First-principles data

crystal, symmetry, system, method, remark, result, experimental value
ordered MgGe0.5Si0.5N2, No. 7, -, LDA, -, theoretical band gap 3.6 eV, -
IrTi7Si8, No. 6, -, GGA-PBEsol, -, lattice constant a 4.940 Å; lattice constant b 3.689 Å; lattice constant c 12.59 Å; density 5.444 g/cm³; mean distance to the nearest neighbour 2.468 Å; β of the conventional cell 90.97 °, -
NiF2 (nickel(II) fluoride), -, atomically thin sheet, GGA-PBEsol, -, largest spin moment on one atom 1.677 μB, -
CdGe2Br6, No. 164, -, LDA, doubtful, hole mass (harmonic mean over directions) 1.569 m_e, -
NiPd2CoGe4, No. 6, "+2% biaxial strain in (001), no Poisson relaxation", GGA-PBEsol, -, mean distance to the nearest neighbour 2.419 Å; shortest distance from Co to its first shell of neighbours 2.408 Å; longest distance from Co to its first shell of neighbours 2.979 Å, -
L10 CuNi, No. 123, -, WC, doubtful, density of states within about 0.2 eV of the Fermi level 1.180 states/eV per atom, -
ordered In0.75Ga0.25P0.75Sb0.25, No. 25, -, GGA-PBE, -, volume 27 Å³/atom, -
MoTaS4, No. 12, "ε_[010] = +3%, uniaxial", GGA-PBEsol, doubtful, density of states within about 0.4 eV of the Fermi level 0.428 states/eV per atom, -
ordered Li3OCl0.5Br0.5, No. 123, "ε_[001] = +2.4%, uniaxial", LDA, -, theoretical smallest direct gap 4.342 eV, -
layered perovskite distrontium ruthenate, -, "ε_[100] = -1%, uniaxial", PET-OMat-S (machine-learned potential), -, volume 14 Å³/atom, "unstrained Sr2RuO4 (I4/mmm): volume = 13.55 Å³/atom (100 K, diffraction)"
K2SiO3 (potassium metasilicate), No. 15, -, rev-vdW-DF2, -, mean electron effective mass 0.53 m_e, -
Ba2CaReS6, I4/m, -, GGA-PBEsol, -, lattice constant a 6.853 Å; lattice constant c 10.18 Å; density 4.817 g/cm³; mean distance to the nearest neighbour 2.536 Å; shortest distance from S to its first shell of neighbours 2.337 Å; longest distance from S to its first shell of neighbours 2.372 Å, -
BaP2, No. 191, -, GGA-PBE, doubtful, mean Fermi velocity 4.763 10⁵ m/s, -
Al2LuLaO6, No. 121, "biaxial ε∥ = +1%, (001) plane", SevenNet-l3i5 (machine-learned potential), -, volume 11 Å³/atom, -
SiO2 (silica), No. 198, -, GGA-PBE, -, theoretical band gap 5.6 eV, "SiO2 (amorphous, fused silica): band gap = 9.0 eV (298 K)"
As2S2Te, No. 109, -, r2SCAN+rVV10, -, theoretical band gap 1.6 eV, -
N2OCl, No. 166, -, LDA, -, density of states within about 0.2 eV of the Fermi level 0.568 states/eV per atom, -
Ge7C, No. 156, -, PET-OMAD-S (machine-learned potential), without LO-TO splitting, highest zone-center phonon frequency 610 cm-1, -
TiSiC2, No. 186, -, r²SCAN, -, hole mass (harmonic mean over directions) 0.690 m_e, -
cubic potassium hexabromostannate, No. 225, constrained to the K2SeBr6 lattice, GLLB-SC, -, theoretical band gap 2.5 eV, -
NaLaTi2O6 (sodium lanthanum titanate), No. 123, -, SevenNet-0 (machine-learned potential), -, volume 12 Å³/atom, -
ordered BaZr0.5Ti0.5O3, No. 123, "ε_[001] = +2%, uniaxial", r²SCAN, -, volume 14 Å³/atom, -
KIF2, R-3m, -, PBE+D3(BJ), -, hole mass (harmonic mean over directions) 2.325 m_e, -
Nb3HfO8, Imm2, -, r2SCAN+rVV10, -, formation energy -3.0 eV/atom, -